DFT results

With r2SCAN, we obtain for TiAgZnAl [Pmmm, #47] a cell volume per atom of 16 A^3/atom. Calculations on Nb2WAl3 [R-3m, #166] with r2SCAN yield an electronic DOS in a window of about ±0.2 eV centered on the Fermi energy of 0.578 states/eV per atom, a direction-averaged Drude plasma frequency of 3.852 eV, a free-carrier plasma energy in the ab plane of 3.641 eV, an intraband plasma energy for polarisation parallel to the c axis of 4.244 eV, a mean ρ0 × λ over crystal directions of 14.28 10⁻¹⁶ Ω m² and a ρλ perpendicular to the c-axis of 15.55 10⁻¹⁶ Ω m². With PBEsol+SOC, we obtain for Co3Ge [Pm-3m] a calculated bandgap energy of 0.0 eV. Calculations on CdHgTl2Cl2 [P-4m2] with r2SCAN yield a mass density of 7.395 g/cm³, a mean nearest-neighbour distance of 3.028 Å, a mean interatomic distance between mercury and its 4 nearest neighbouring atoms of 3.077 Å and a mean interatomic distance between cadmium and its 4 nearest neighbouring atoms of 3.077 Å. Calculations on ordered Ga0.2Al0.8N [Imm2, #44] (+1% axial strain in the [100] direction) with r2SCANh yield a calculated bandgap energy of 4.5 eV. With PBEsol, we obtain for Ba2Y2AsP [Imma] (on the lattice of Ba2Sc2AsP) (remark: without LO-TO splitting) a highest Γ-point phonon frequency of 256 1/cm. With r2SCAN, we obtain for InAl3As2P2 [P3m1] a cell volume per atom of 23 A^3/atom. With HSE12s, we obtain for Sr4ZnIn [P4/mmm] a calculated bandgap energy of 0.0 eV. Calculations on stannite CuMn2InSe4 (under biaxial strain of -2.25% in the (001) plane) with r2SCAN+rVV10 yield a magnetic moment of 0.0 μ_B/atom. Calculations on NaAlAsH [P63mc] with HSE06 yield a calculated bandgap energy of 2.8 eV. Calculations on rock-salt NaBr [Fm-3m] (+2.25% shear strain between [110] and [001]) with PET-OMAD-S (machine-learned potential) yield an E_strain of 0.387 meV atom⁻¹ and a shear stress τ of 0.212 GPa. With r2SCAN+rVV10, we obtain for Fe2CrCSn [P4/mmm, #123] (+3% axial strain in the [001] direction) an electronic DOS in a window of about ±0.2 eV centered on the Fermi energy of 0.683 states/eV per atom, a spin polarization P close to the Fermi level of -11.22 % and a maximum local spin moment of 2.803 Bohr magnetons. Calculations on elpasolite CLLC [Fm-3m, #225] with r2SCAN yield a cell volume per atom of 31 A^3/atom. Calculations on TiSnS2Se2 [P-3m1, #164] with rev-vdW-DF2 yield a lowest zone-center optical phonon frequency (negative if imaginary) of 28.06 1/cm. Calculations on copper(I) tetracyanoborate (CuBC4N4) [P-43m, #215] (-1.5% axial strain in the [001] direction) with MACE-MPA-0 (machine-learned potential) yield an E_strain of 0.084 meV atom⁻¹ and a tension-positive uniaxial stress of -0.115 GPa. With r2SCAN, we obtain for gadolinium oxyfluoride (GdOF) [P4/nmm, #129] a formation energy of -4.0 eV atom⁻¹. Experimentally, GdOF (R-3m) has a formation enthalpy of -1201 kJ/mol (powder, 298 K, oxide melt drop solution calorimetry).